With HSEsol, we obtain for an atomically thin sheet of GeAsSe [Pnna, no. 52] (layer count 2) a calculated band gap of 2.46 eV. With r²SCAN+rVV10, we obtain for HfTiSSe3 [Pm, no. 6] a calculated band gap of 0.00 eV. Calculations on In2AlBP4 [Cm] with vdW-DF-cx yield a calculated band gap of 0.35 eV. With rev-vdW-DF2, we obtain for Ga2Sc3AlB2N8 [C2, no. 5] a calculated band gap of 2.40 eV. Calculations on LuScSiGeO7 [P1, no. 1] with r²SCANh yield a calculated band gap of 6.04 eV. With PBEsol+D3(BJ), we obtain for Al a calculated band gap of 0.00 eV. Experimentally, Al (Fm-3m) has a band gap of 0 eV (a metal, no gap). Calculations on MoSeTe [P6_3mc, no. 186] with LDA yield a calculated band gap of 0.57 eV. With r2SCAN, we obtain for the (0001) surface of geikielite (MgTiO3) [R-3, no. 148] (4.7 Å thick) a calculated band gap of 2.53 eV. As measured, bulk MgTiO3 (R-3) has a band gap of 3.7 eV (298 K). Calculations on Pb3STe2 [Fmmm, no. 69] with TPSS yield a calculated band gap of 0.24 eV. Calculations on a film, in (0001) orientation, of Si3N4 (~7 Å thick, outermost N replaced by As) with HSE06@PBE yield a calculated band gap of 1.90 eV. With LDA, we obtain for an atomically thin sheet of Hf2S3Se [Cm, no. 8] (layer count 2) a calculated band gap of 0.74 eV. Calculations on TiAsCl [P3m1] with HSEsol yield a calculated band gap of 1.12 eV. With HSE06@PBE, we obtain for Cd8SeSTe6 [Cm, no. 8] a calculated band gap of 1.17 eV. With PBE, we obtain for the (010) surface of beta-LiAsSe2 (10.8 Å thick) a calculated band gap of 0.83 eV. Measurements on bulk LiAsSe2 (Cc) find a band gap of 1.11 eV (powder). With PBE+D3(BJ), we obtain for an atomically thin sheet of WSSe [Pm, no. 6] (1 ML) a calculated band gap of 1.79 eV. As measured, WSSe (P3m1) has an optical gap of 1.9 eV (film, 1 layer, 0 K, photoluminescence). Calculations on an atomically thin sheet of epsilon-GaSe (layer count 4) with HSE06@PBE yield a calculated band gap of 1.80 eV. In experiments on GaSe (P-6m2), the optical gap is 2.4 eV (film, 2 layers, photoluminescence). Calculations on Cd2Zn8Te3S3Se4 [Pm, no. 6] with PBE yield a calculated band gap of 0.75 eV. With PBE, we obtain for the (100) surface of TiRuO4 [Cmmm, no. 65] (12.9 Å thick) a calculated band gap of 0.00 eV. Calculations on HfSnTe2Se2 [C2, no. 5] with r2SCAN yield a calculated band gap of 0.68 eV. Calculations on a sheet of SnO [Pmn21] (4 layers) with HSE06@PBE yield a calculated band gap of 2.31 eV. As measured, SnO (P4/nmm) has an optical gap of 4.2 eV (nanostructure, 1 layer, electron energy-loss onset). With HSE06@PBE, we obtain for rutile GeO2 [P42/mnm] a calculated band gap of 3.54 eV. In experiments on it, the band gap is 4.6 eV (rutile). With PBE+rVV10L, we obtain for the (11-20) surface of Sn3CGe2 [P3m1, no. 156] (8.3 Å thick) (remark: doubtful: the gap is so narrow that the bands may be crossed or inverted) a calculated band gap of 0.12 eV. Calculations on YAl2N3 [Cmc21] with GW (G0W0@PBE) yield a calculated band gap of 3.51 eV. With PBE+D3(BJ), we obtain for an atomically thin sheet of O1-NiO2 (layer count 4) a calculated band gap of 0.89 eV. Calculations on the (11-20) surface of R8 Si (16.5 Å slab, dangling bonds saturated with H) with HSE06 yield a calculated band gap of 0.82 eV. In experiments on bulk Si (Fd-3m), the band gap is 1.11 eV (300 K). Calculations on Pd6GeSi2 [P-62m, no. 189] with PBEsol yield a calculated band gap of 0.00 eV. Calculations on the (100) surface of Cs3BrI2 [Cmmm, no. 65] (15.7 Å thick) with PBE0@PBE yield a calculated band gap of 5.05 eV. Calculations on the (010) surface of Ga2Al3P2As3 [Cm, no. 8] (7.9 Å thick) with HSE06@PBE yield a calculated band gap of 1.88 eV. With r2SCAN, we obtain for the (001) surface of Ti2WSi6 [C222, no. 21] (12.9 Å thick) a calculated band gap of 0.00 eV. Calculations on Zn2SiO4 [Pbam] with PBE0 yield a calculated band gap of 5.04 eV. Measurements on Zn2SiO4 (willemite, R-3) find a band gap of 5.4 eV. With HSE06, we obtain for the (100) surface of Al3As2Sb [Imm2] (8.3 Å film) a calculated band gap of 1.69 eV. Calculations on the (100) surface of BiInO3 [Pnma, no. 62] (9.1 Å thick) with PBE yield a calculated band gap of 1.83 eV.